Formula, Space group, System, Functional, Remark, Calculated band gap Eg [eV], lab value
hexagonal ordered Sn1.5Ge0.5N, P6_3/mmc, -, DFT-HSE06, -, 0.00, -
tetragonal Fe5Pt4Ni, P4/mmm, "under uniaxial strain of +1.5% in the [001] direction, other dimensions fixed", DFT-PBEsol, -, 0.00, -
cubic MnGa4, Im-3m, biaxially strained by +2% in the (110) plane, DFT-PBEsol, not the ground state, 0.00, "unstrained MnGa4 (Im-3m): band gap = 0 eV (a metal, no gap)"
rhombohedral Rb3K2AgSb2, R-3m, -, DFT (LDA), -, 0.57, -
orthorhombic CrIr5, Cmmm, magnetic configuration: parallel, DFT-PBEsol, -, 0.00, -
tetragonal Ag2CoSiTe4, I-42m, "under biaxial strain of +2.4% in the (001) plane, other dimensions fixed", DFT-HSE06, -, 0.85, -
tetragonal Ru2FeNiAl4, P4mm, -, HSEsol, -, 0.00, -
hexagonal BaRu3Cu2, P6/mmm, -, DFT-HSE06, -, 0.00, -
alpha-KrF2, -, -, rVV10, -, 2.53, -
cubic AuRh7, Fm-3m, +2.4% uniaxial deformation along [110], DFT-HSE06, -, 0.00, -
hexagonal ZrNiGa, P6_3/mmc, -, DFT-HSE06, -, 0.00, -
trigonal ordered W0.5Mo0.5O3, P3m1, -, DFT-HSE06, -, 3.03, -